{"compound": "IrO4Ru", "space_group": "Cmmm", "system": "+1% strain applied along the [010] axis", "method": "PBEsol+DMFT", "largest screened d-shell local moment in the paramagnetic phase [μB]": 0.387, "maximum short-time (τ = 0) d-shell moment [μB]": 1.515, "quasiparticle mass enhancement": 1.276}
{"compound": "Cs2KGaF6", "space_group": "Fm-3m", "method": "r²SCAN-L", "calculated direct band gap [eV]": 6.729}
{"compound": "FePt (iron platinum)", "space_group": "R-3m", "method": "rMS-RPBEl", "average volume per atom [Å³/atom]": 13.8, "observed": "FePt (P4/mmm): volume = 13.70 Å³/atom (diffraction)"}
{"compound": "BaPbSr", "space_group": "P4/nmm", "system": "at the lattice parameters of BaCaPb", "method": "HSE06", "bulk modulus [GPa]": 31}
{"compound": "Hf3Ru4Zn", "space_group": "R-3m", "system": "under biaxial strain of +1% in the (0001) plane", "method": "r2SCAN", "strain perpendicular to the (0001) plane [%]": -0.831}
{"compound": "AlCa5Pb4", "space_group": "P4/mmm", "method": "PBEsol", "average volume per atom [Å³/atom]": 28.0}
{"compound": "HP1-silicon disulfide", "method": "HSE06+D3", "effective mass of electrons [m0]": 0.64}
{"compound": "CrGaPt", "space_group": "P3m1", "method": "r2SCAN", "magnetization M [Bohr magnetons per atom]": 1.35}
{"compound": "calcite-type iron borate", "space_group": "R-3c", "method": "r2SCAN", "remark": "doubtful", "effective mass of electrons [m0]": 3.70}
{"compound": "C2P2Te3", "space_group": "Pnma", "method": "rVV10", "remark": "doubtful: the gap is so narrow that the bands may be inverted", "directionally averaged hole effective mass (harmonic mean) [m0]": 0.838}
{"compound": "CN4Si2", "space_group": "Aea2", "system": "+1% strain along [010], no Poisson relaxation", "method": "HSE06", "calculated direct band gap [eV]": 5.847, "E_strain [meV atom⁻¹]": 1.985, "uniaxial stress (tension positive) [GPa]": 4.820}
{"compound": "Ba2OPSbZn2", "space_group": "Cm", "method": "r2SCAN", "formation enthalpy [eV atom⁻¹]": -1.31}
{"compound": "ZnP2 (zinc diphosphide)", "space_group": "Pna21", "system": "P = 5 GPa", "method": "r2SCAN", "calculated bandgap energy [eV]": 1.60, "observed": "ZnP2 (black modification (type 2)) at ambient pressure: band gap = 1.6 eV (single crystal, 2 K, from C exciton series, E parallel to c)"}
{"compound": "LaLuRb2Te4", "space_group": "P2/m", "method": "HSEsol", "remark": "doubtful", "effective mass of electrons [m0]": 0.45}
{"compound": "AgAlS4Si", "space_group": "C2", "method": "PET-OMAD-S (machine-learned potential)", "average volume per atom [Å³/atom]": 21.3}
{"compound": "USi2", "space_group": "I41/amd", "method": "r2SCAN", "average volume per atom [Å³/atom]": 17.5, "observed": "volume = 18.14 Å³/atom (diffraction)"}